Within r2SCAN+rVV10, the 197Au Mössbauer spectrum of C₁₈H₂₄Au₂Cl₂N₈P₂ [#2] is found to have a quadrupole splitting ΔEQ of Au of -6.31 mm/s, a gold electric field gradient (Vzz) of -59.5 ×10²¹ V/m² and an Au quadrupolar asymmetry parameter ηQ of 0.08.

Within r²SCAN, CrMo₄ [#87] is found to have a Neel temperature of 781 K, a MFA critical temperature Tc of 851 K, an asymptotic Curie temperature of 47 K and a magnon band width of 717 meV.

The 197Au Mössbauer spectrum of PdPt4Au4 [I4/mmm] was studied in r²SCAN, where its quadrupole splitting ΔEQ of Au equals 0.12 mm/s, its gold electric field gradient (Vzz) equals 1.02 ×10²¹ V/m² and its Au quadrupolar asymmetry parameter ηQ equals 0.73.

Within r²SCAN, AlInMgF₆ [#149] is found to have a square root of the c-axis mean-square displacement (MSD) of Mg at 298 K of 0.135 Å, a root-mean-square displacement of magnesium perpendicular to the c axis at 298 K of 0.099 Å, a square root of the c-axis mean-square displacement (MSD) of In at 298 K of 0.186 Å, a root-mean-square displacement of indium perpendicular to the c axis at 298 K of 0.175 Å, a square root of the c-axis mean-square displacement (MSD) of Al at 298 K of 0.124 Å and a root-mean-square displacement of aluminum perpendicular to the c axis at 298 K of 0.096 Å.

Within r2SCAN+rVV10, UAg₂Rb₂Te₄ [#12] is found to have an electron occupation of the 4p subshell per rubidium atom of 6.0, a band center ε_4p − E_VBM of occupied Rb states of -11.66 eV, an electron occupation of the 4d subshell per silver atom of 9.9, a band center ε_4d − E_VBM of occupied Ag states of -4.25 eV, an electron occupation of the 6d subshell per uranium atom of 2.4 and an electron occupation of the 5f subshell per uranium atom of 3.0.

CoSb3 [Im-3] was studied in revTPSS, where its volume equals 23 A^3/atom. In the lab, CoSb3 (Im-3) shows a volume of 23.69 Å³/atom (diffraction).

Within r2SCAN+U, TaRhCoO₆ [#102] is found to have an on-site magnetic moment m_Co of 0.03 μB and an on-site magnetic moment m_Rh of 0.45 μB.

Within r²SCAN, the 193Ir Mössbauer spectrum of Al₃IrMg₃Si₂ [#189] is found to have a quadrupole splitting ΔEQ of Ir of 1.20 mm/s, an iridium electric field gradient (Vzz) of 7.76 ×10²¹ V/m² and an Ir quadrupolar asymmetry parameter ηQ of 0.00.

Within r²SCAN, ZnZrNb2O8 [P2] is found to have a Zn root mean square displacement (1D RMSD) at 0 K of 0.045 Å, a Zr root mean square displacement (1D RMSD) at 0 K of 0.035 Å, a Nb root mean square displacement (1D RMSD) at 0 K of 0.033 Å and an O root mean square displacement (1D RMSD) at 0 K of 0.056 Å.

CuNi2IrO6 [P1] was studied in r2SCAN+U, where its absolute value of the nuclear quadrupole coupling constant of iridium equals 257 MHz and its highest zero-field quadrupole resonance frequency of the Ir nuclei equals 134 MHz.

Within r²SCAN, tetragonal strontium magnesium tungstate (at 300 K) is found to have a lattice thermal conductivity along the a axis of 1.9 W m⁻¹ K⁻¹, a lattice thermal conductivity along the b axis of 1.9 W m⁻¹ K⁻¹ and a κph ∥ c of 2.2 W m⁻¹ K⁻¹.

F on the O site in Nb₄SnBa₆O₁₈ [#166] (site 18h at 0.16 0.84 0.53) was studied in r2SCAN with HSE06 band edges (remark: further charges may be stable), where its Ec − ε(+/0) equals 0.71 eV.

Within r²SCAN, Al₈Cr₄Ho [#139] is found to have a Néel temperature excluding 4f moments of 1710 K and a spin-wave velocity vsw (maximum) of 130 km/s.

Mo₆SrS₈ [#148] was studied in r²SCAN, where its asymptotic Curie temperature equals 29 K.

Within r²SCAN, the 197Au Mössbauer spectrum of AuYCa₂ [#99] is found to have a quadrupole splitting ΔEQ of Au of -0.47 mm/s, a gold electric field gradient (Vzz) of -4.46 ×10²¹ V/m² and an Au quadrupolar asymmetry parameter ηQ of 0.00.

Within r²SCAN, Rb2MnH5 [P4/mmm] (at 300 K) is found to have a Λ_median of heat-carrying phonons of 15 nm and a median relaxation time of heat-carrying phonons of 12 ps.

NaMgAuTe2 [P2/c] was studied in r2SCAN+rVV10, where its gold electric field gradient (Vzz) equals -48.3 ×10²¹ V/m², its Au quadrupolar asymmetry parameter ηQ equals 0.13, its absolute value of the nuclear quadrupole coupling constant of gold equals 639 MHz and its highest zero-field quadrupole resonance frequency of the Au nuclei equals 321 MHz.

F on O's site in Ba2InGaO5 [Imma] (site 8g at 0.25 0.01 0.25) was studied in r2SCAN with HSE06 band edges (remark: further charges may be stable), where its ε(+/0) − Ev equals 2.89 eV.

Within r²SCAN, Mo₃ThCdO₁₂ [#176] (at 300 K) is found to have a lattice thermal conductivity along the a axis of 1.4 W m⁻¹ K⁻¹, a lattice thermal conductivity along the b axis of 1.4 W m⁻¹ K⁻¹ and a κph ∥ c of 2.0 W m⁻¹ K⁻¹.

Within r2SCAN + spin-orbit coupling, IrFe₄ [#87] is found to have a magnetic anisotropy energy density of -5.51 MJ/m³ and a magnetic anisotropy energy (MAE) of -0.54 meV per magnetic atom.

cubic cesium lead iodide was studied in r2SCAN+rVV10, where its calculated bandgap equals 1.6 eV.

PdIr₂ScB [#123] was studied in r²SCAN, where its absolute value of the nuclear quadrupole coupling constant of iridium equals 362 MHz, its highest zero-field quadrupole resonance frequency of the Ir nuclei equals 207 MHz, its palladium electric field gradient (Vzz) equals -2.06 ×10²¹ V/m², its absolute value of the nuclear quadrupole coupling constant of palladium equals 32.9 MHz and its highest zero-field quadrupole resonance frequency of the Pd nuclei equals 9.87 MHz.

Zn₇AuBa₂ [#115] was studied in r²SCAN, where its gold electric field gradient (Vzz) equals 17.4 ×10²¹ V/m² and its Au quadrupolar asymmetry parameter ηQ equals 0.00.

Within HSE06 + spin-orbit coupling, valence-band holes in zinc sulfide [#156] is found to have a peak relaxation-time-normalized power factor at room temperature with S at least 100 μV K⁻¹ in absolute value of 7.8 ×10¹⁰ W/(m K² s).

PuAuKSe₃ [#63] was studied in r2SCAN+rVV10 shifted to the HSE06 gap, where its direct optical absorption coefficient α at λ = 589 nm equals 14 per μm.

Within r²SCAN, AuCuMn [#107] is found to have a gold electric field gradient (Vzz) of -16.3 ×10²¹ V/m², an Au quadrupolar asymmetry parameter ηQ of 0.00, an absolute value of the nuclear quadrupole coupling constant of gold of 215 MHz and a highest zero-field quadrupole resonance frequency of the Au nuclei of 108 MHz.

ZnAuTa₂ [#99] was studied in r²SCAN, where its gold electric field gradient (Vzz) equals -6.69 ×10²¹ V/m², its Au quadrupolar asymmetry parameter ηQ equals 0.00, its absolute value of the nuclear quadrupole coupling constant of gold equals 88.5 MHz and its highest zero-field quadrupole resonance frequency of the Au nuclei equals 44.3 MHz.

The 197Au Mössbauer spectrum of AuBi₂O₅ [#130] was studied in r²SCAN, where its quadrupole splitting ΔEQ of Au equals 0.13 mm/s, its gold electric field gradient (Vzz) equals 1.26 ×10²¹ V/m² and its Au quadrupolar asymmetry parameter ηQ equals 0.00.

Within r2SCAN+rVV10, RuHgKCl₆ [#149] is found to have a ⟨q_Bader⟩(K) of 0.87 e, a ⟨q_Bader⟩(Hg) of 0.92 e, a ⟨q_Bader⟩(Ru) of 1.26 e and a ⟨q_Bader⟩(Cl) of -0.51 e.

MnBaO₂Se [#63] was studied in r2SCAN + spin-orbit coupling, where its orbital moment per Mn atom for M ∥ [0 1 −0.44] equals -0.015 μB, its orbital moment per O atom for M ∥ [0 1 −0.44] equals 0.003 μB and its orbital moment per Se atom for M ∥ [0 1 −0.44] equals 0.001 μB.

Valence-band holes in Ge₃As₂Te₆ [#166] was studied in r2SCAN + spin-orbit coupling (remark: The undoped crystal's own electrons and holes change the coefficient by 10 μV/K or more up to 10¹⁸ per cm³ at 300 K, up to 10¹⁹ at 600 K and up to 10²⁰ at 900 K, and the second set's often at heavier doping and lower temperature too. Those values hang on the gap, and on giving electrons and holes the same relaxation time. r2SCAN usually makes a gap too narrow), where its peak thermoelectric power factor per relaxation time at room temperature equals 31 ×10¹⁰ W/(m K² s), its peak thermoelectric power factor per relaxation time at 600 K equals 68 ×10¹⁰ W/(m K² s) and its peak thermoelectric power factor per relaxation time at 900 K equals 88 ×10¹⁰ W/(m K² s).

Within HSE06 + spin-orbit coupling, valence-band holes in Pt₃Cs₂Se₄ [#69] is found to have a S (600 K, doping 1e+18 cm⁻³) of 602 μV K⁻¹, a S (600 K, doping 1e+19 cm⁻³) of 405 μV K⁻¹, a S (600 K, doping 1e+20 cm⁻³) of 221 μV K⁻¹ and a S (600 K, doping 1e+21 cm⁻³) of 99 μV K⁻¹.